Computed values

formula & space group & case & method & result & measured \\
\hline
BiCd$_2$I$_7$ & No. 2 & - & r2SCAN+rVV10 & magnetic moment 0.00 μB per atom & - \\
MnSbO4 & P-1 & - & HSE06 & calculated E$_g$^dir 2.83 eV & - \\
Eu(OH)$_3$ & No. 11 & - & the Hubbard-I limit (on PBEsol, with multiplets scaled to measurement) & mean lanthanide oxidation state in the Hubbard-I limit 3; CT energy (filled bands → 4f) 3.63 eV & - \\
Cs2LiScBr6 & P-3m1 & - & diffusion Monte Carlo on cohesion (with LDA's fixed nodes, against r2SCAN) & cohesive energy correction ΔE$_{coh}$ from diffusion quantum Monte Carlo 0.07 eV/atom & - \\
K$_2$SrSn$_4$ & No. 36 & - & r²SCAN & calculated bandgap energy 0.09 eV & - \\
Co$_2$Ni$_3$Zn$_5$ & No. 20 & - & r²SCAN & max. atomic moment 1.78 μB; J$_s$ 0.00 T; Fermi-level spin polarization magnitude 0.0 %; energy gain of the FM state over the most stable alternative spin configuration -8 meV per magnetic atom & - \\
ThLi$_2$F$_6$ & P321 & - & HSE06 & calculated bandgap energy 9.30 eV & - \\
MoReO$_6$ & No. 225 & - & PBE & magnetic moment 0.00 μB per atom & - \\
NbVO$_4$ & No. 109 & - & r2SCAN+rVV10 & magnetic moment 0.33 μB per atom & - \\
ScMn$_4$Zn$_4$Ga$_4$ & No. 139 & - & r²SCAN & average volume per atom 15.4 Å³ per atom & - \\
Ca$_5$Mn$_2$O$_7$ & No. 2 & transition: Néel & r2SCAN+U fit to orders & Néel temperature in the mean-field approximation from a fit to the energies of magnetic configurations 30 K; θ$_{CW}$ (fit to energies of magnetic configurations) -32 K; magnon bandwidth W from a fit to the energies of magnetic configurations 3 meV; spin-wave speed c from a spin model fitted to the energies of magnetic orderings 1.6 km s⁻¹ & - \\
RbAgS & No. 187 & - & r2SCAN+rVV10 & magnetic moment 0.00 μB per atom & - \\
reidite (ZrSiO$_4$) & - & - & r²SCAN & average volume per atom 9.9 Å³ per atom & volume 10.09 Å³/atom (diffraction) \\
Pb$_2$VTcO$_6$ & No. 127 & - & r²SCAN & mass density 8.98 g/cm³; ΔE vs. competing phases 69 meV/atom; energy of cohesion 5.15 eV/atom & - \\
MgSiF6 & Fm-3m & - & r²SCAN & mass density 2.82 g/cm³; ΔE vs. competing phases 9 meV/atom; energy of cohesion 5.06 eV/atom & - \\
Rb$_2$LiInF$_6$ & No. 225 & - & the RPA on formation and cohesion (on PBEsol's orbitals) & RPA cohesive energy 3.81 eV/atom & - \\
BaCdSiSe4 & Ama2 & - & HSE06 & calculated bandgap energy 3.05 eV & - \\
Ba$_4$MnO$_5$ & No. 2 & - & r2SCAN+U & calculated E$_g$^dir 2.15 eV & - \\
Ba6Nb2O11 & P1 & - & PBE & magnetic moment 0.00 μB per atom & - \\
ScMo$_2$Al$_4$ & No. 139 & - & r²SCAN & magnetic moment 0.00 μB per atom & - \\
KCuF$_4$ & No. 36 & - & r2SCAN+rVV10 & max. atomic moment 1.11 μB; J$_s$ 0.00 T; energy gain of the FM state over the most stable alternative spin configuration -185 meV per magnetic atom & - \\
Na3(CO3)F & R32 & - & r²SCAN & ε$_{elec}$ from r2SCAN 2.17 & - \\
K$_2$PdCl$_4$ & No. 12 & - & r2SCAN+rVV10 & formation energy -1.63 eV/atom & K2PdCl4 (P4/mmm): formation enthalpy -1083.6 kJ/mol (single crystal, 298 K) \\
Ba4HfSb2Se2S & R3m & - & HSE06 & calculated E$_g$^dir 1.00 eV; mass density 5.67 g/cm³; ΔE vs. competing phases 27 meV/atom & - \\
SrBiO$_2$Cl & No. 11 & - & r2SCAN+rVV10 & mass density 5.64 g/cm³; ΔE vs. competing phases 20 meV/atom; energy of cohesion 4.58 eV/atom & - \\
otavite (CdCO$_3$) & No. 167 & - & HSE06 & calculated bandgap energy 4.75 eV & - \\
Ta$_4$RuC$_3$ & No. 187 & - & r²SCAN & average volume per atom 12.6 Å³ per atom & - \\
BaMg(CO3)2 & P21/m & - & r²SCAN & formation energy -2.29 eV/atom & BaMg(CO3)2 (R-3c): formation enthalpy -2351 kJ/mol (298.15 K, temperature dependence of the solubility product) \\
Cs$_4$PdSn$_4$ & No. 143 & - & r²SCAN & formation energy -0.25 eV/atom & - \\
Be5(BF4)2F8 & C2 & - & r²SCAN & mass density 2.22 g/cm³; ΔE vs. competing phases 13 meV/atom; energy of cohesion 5.29 eV/atom & - \\
La$_2$Hf$_3$N$_6$ & No. 139 & - & r²SCAN & magnetic moment 0.00 μB per atom & - \\
Ba$_2$CuNbO$_6$ & No. 225 & - & HSE06 & calculated bandgap energy 2.01 eV & - \\